DFT results

At the BEEF-vdW level, cubic perovskite CaTiO<sub>3</sub> shows a length of lattice vector a of 3.895 Å. Experimentally, it has a = 3.81 Å (E2_1 (perovskite type)). According to DFT-PBE, Mg<sub>2</sub>Si (space group Fm-3m, #225) has a length of lattice vector a of 6.364 Å. Measurements on Mg2Si (Fm-3m) find a = 6.39 Å (fluorite, X-ray powder diffraction). According to optB86b-vdW, orthorhombic GeS<sub>2</sub> (space group Fdd2, #43) has a length of lattice vector a of 11.814 Å, a b of 22.589 Å and a length of lattice vector c of 6.845 Å. Measurements on it find a = 11.66, b = 22.34, c = 6.86 Å (diffraction, on the paper's own axes). According to B3LYP, Pb7Bi4Se13 (space group C2/m) (remark: it relaxed far from the starting structure) has a length of lattice vector a of 14.617 Å, a b of 4.337 Å, a length of lattice vector c of 24.792 Å and an interaxial angle β of 97.08 degrees. When Pb7Bi4Se13 (C2/m) is measured, a = 13.991, b = 4.262, c = 23.432 Å (300 K, on the paper's own axes). At the vdW-DF2 level, K2Si4O9 (space group P63/m) shows a length of lattice vector a of 6.732 Å and a length of lattice vector c of 9.689 Å. Measurements on K2Si4O9 (P63/m) find a = 6.612, c = 9.51 Å (high-pressure phase K2SiSi3O9). At the DFT (r2SCAN) level, RbBiGeS<sub>4</sub> (space group P2<sub>1</sub>/c, #14) shows a length of lattice vector a of 6.658 Å, a b of 6.904 Å, a length of lattice vector c of 18.065 Å and an interaxial angle β of 108.04 degrees. According to r2SCAN+D4, Ag<sub>7</sub>PbP<sub>3</sub>S<sub>12</sub> (space group P2<sub>1</sub>/c, #14) has a length of lattice vector a of 10.783 Å, a b of 9.854 Å, a length of lattice vector c of 21.184 Å and an interaxial angle β of 118.73 degrees. According to DFT (r2SCAN), vulcanite CuTe (space group Pmmn, #59) has a length of lattice vector a of 3.315 Å, a b of 3.963 Å and a length of lattice vector c of 7.353 Å. As measured, it has a = 3.154, b = 4.093, c = 6.962 Å (vulcanite, orthorhombic Pmmn, on the paper's own axes). At the DFT-PBEsol level, La<sub>2</sub>ZrS<sub>5</sub> (space group Pnma, #62) shows a length of lattice vector a of 11.299 Å, a b of 8.186 Å and a length of lattice vector c of 7.303 Å. As measured, it has a = 11.478, b = 8.201, c = 7.38 Å (100 K, diffraction, on the paper's own axes). According to DFT (r2SCAN), AuI (space group P4<sub>2</sub>/ncm, #138) has a length of lattice vector a of 4.336 Å and a length of lattice vector c of 14.595 Å. When AuI (P42/ncm) is measured, a = 4.35, c = 13.73 Å (tetragonal, powder). According to vdW-DF2, BaHgS2 (space group Pmc21) has a length of lattice vector a of 4.353 Å, a b of 14.956 Å and a length of lattice vector c of 7.604 Å. Measurements on BaHgS2 (Pmc21) find a = 4.217, b = 14.409, c = 7.335 Å (296 K, diffraction, on the paper's own axes). According to DFT (r2SCAN), CeB<sub>4</sub> (space group P4/mbm, #127) has a length of lattice vector a of 7.178 Å and a length of lattice vector c of 4.076 Å. As measured, CeB4 (P4/mbm) has a = 7.205, c = 4.091 Å (tetragonal). According to DFT-PBE, gamma-TiAl (space group P4/mmm) has a length of lattice vector a of 2.824 Å and a length of lattice vector c of 4.072 Å. In the lab, TiAl (tetragonal P4/mmm) shows a = 2.826, c = 4.074 Å (phase in multiphase Dy-doped Ti-Al alloy, XRD Rietveld refinement). According to r2SCAN+D3, triclinic Ag<sub>2</sub>Mo<sub>2</sub>O<sub>7</sub> has a length of lattice vector a of 6.069 Å, a b of 7.451 Å, a length of lattice vector c of 7.633 Å, an interaxial angle alpha of 111.57 degrees, an interaxial angle β of 92.32 degrees and a lattice angle γ of 113.83 degrees. As measured, it has a = 6.097, b = 7.507, c = 7.678 Å (295 K, powder XRD, on the paper's own axes). According to HSEsol, Ni3P (space group I-4) has a length of lattice vector a of 8.886 Å and a length of lattice vector c of 4.243 Å. As measured, it has a = 8.951, c = 4.386 Å (schreibersite-type tetragonal, single crystal, 298 K, single-crystal X-ray diffraction). At the r2SCAN+D3 level, Yb2Ni12P7 (space group P-6) shows a length of lattice vector a of 8.937 Å and a length of lattice vector c of 3.603 Å. As measured, it has a = 9.051, c = 3.658 Å (diffraction). At the revPBE+D3 level, SrGa<sub>2</sub>S<sub>4</sub> (space group Fddd, #70) shows a length of lattice vector a of 12.158 Å, a b of 20.376 Å and a length of lattice vector c of 20.602 Å. As measured, it has a = 12.222, b = 20.501, c = 20.843 Å (orthorhombic layered, single crystal, 293 K, Fddd setting, single-crystal XRD, on the paper's own axes). At the hybrid DFT (HSE06) level, delta-AuSn (space group P63/mmc) shows a length of lattice vector a of 4.385 Å and a length of lattice vector c of 5.551 Å. Experimentally, it has a = 4.323, c = 5.523 Å (NiAs (B8) type, powder, X-ray diffraction). According to hybrid DFT (HSE06), γ-Sn<sub>3</sub>N<sub>4</sub> has a length of lattice vector a of 8.998 Å. When it is measured, a = 9.037 Å (powder, neutron diffraction). According to revPBE, Ti<sub>3</sub>O<sub>5</sub>(OH)<sub>2</sub> (space group C2/m, #12) has a length of lattice vector a of 16.912 Å, a b of 3.781 Å, a length of lattice vector c of 9.649 Å and an interaxial angle β of 99.65 degrees. At the LAK level, Cs<sub>3</sub>Sb<sub>2</sub>Br<sub>9</sub> (space group P-3m1, #164) shows a length of lattice vector a of 7.940 Å and a length of lattice vector c of 9.849 Å. Measurements on Cs3Sb2Br9 (P-3m1) find a = 7.93, c = 9.716 Å. According to MS2, La<sub>2</sub>O<sub>2</sub>Te (space group I4/mmm, #139) has a length of lattice vector a of 4.105 Å and a length of lattice vector c of 13.059 Å. Measurements on La2O2Te (I4/mmm) find a = 4.123, c = 13.096 Å (diffraction). According to vdW-DF-cx, Heusler LiPd<sub>2</sub>Ge (space group Fm-3m, #225) has a length of lattice vector a of 6.006 Å. Measurements on it find a = 6.008 Å (Heusler L21, 300 K, powder XRD). According to rev-vdW-DF2, Ruddlesden-Popper Ba<sub>2</sub>ZrS<sub>4</sub> has a length of lattice vector a of 4.952 Å and a length of lattice vector c of 15.731 Å. Experiment gives it a = 4.854, c = 15.911 Å (single crystal, 100 K, single-crystal X-ray diffraction).